- Au₃Sn (I4/mmm): mTASK reflectivity R(λ = 589 nm) 76.60 %, n(589 nm) 2.096, absorption index k at 589 nm 5.122, n(193 nm) 1.269, absorption index k at 193 nm 1.891
- K₃SF (Pm3̄m): HSE06 strong-absorption onset (α = 10 μm⁻¹) 4.375 eV, reflectivity R(λ = 589 nm) 7.953 %, n(589 nm) 1.786, absorption index k at 589 nm 0.000, n(193 nm) 2.130, absorption index k at 193 nm 1.203
- LiCrSe₂ (P3̄m1): PET-OMat-S (machine-learned potential) E_f -0.85 eV/atom
- Mg2FeH6 (Fm-3m): LDA average volume per atom 6.9 Å³/atom; vs measured: volume 7.38 Å³/atom (diffraction)
- Si6C5Sn (P3m1), at 1.5 GPa: LDA (VWN) DOS near EF (about ±0.4 eV) 0.250 states/eV per atom
- C₆F₄S₄ (P2₁/c): HSE06+D3(BJ) (remark: without LO-TO splitting) highest-frequency Γ mode without LO–TO splitting 1773 cm^-1
- IrSbTe (P21/c): r²SCAN unit cell dimension a 6.697 Å, lattice parameter b 6.439 Å, c 6.685 Å, ρ_calc 10.52 g/cc, mean nearest-neighbour (NN) spacing 2.637 Å, β angle of the conventional unit cell 104.8 degrees; vs measured: IrSbTe (pyrite type, P213): density 11.2 g/cm³ (298 K, ordered, X-ray density)
- ScAgZn₄ (P6₃mc): r²SCAN-L computed electronic band gap 0.00 eV